Calculated properties

r2SCAN+D3(BJ) run on monoclinic Hg₂Cs₂Te₃ in C2/m finished: theoretical VBM–CBM gap = 0.38 eV
PET-OMat-S (machine-learned potential) run on tetragonal NiTa₂Si₂ in P4/mbm finished: average volume per atom = 14.4 Å³ per atom
SCAN run on tetragonal Ti₃Ca₄O₁₀ in I4/mmm, 20 GPa finished: theoretical direct band gap = 2.846 eV
PBEsol run on Mn2As2O7 in C2/m, spins ferromagnetic finished: average volume per atom = 12.7 Å³ per atom; vs lab value: Mn2As2O7 (C2/m): volume = 12.57 Å³/atom (295 K, diffraction)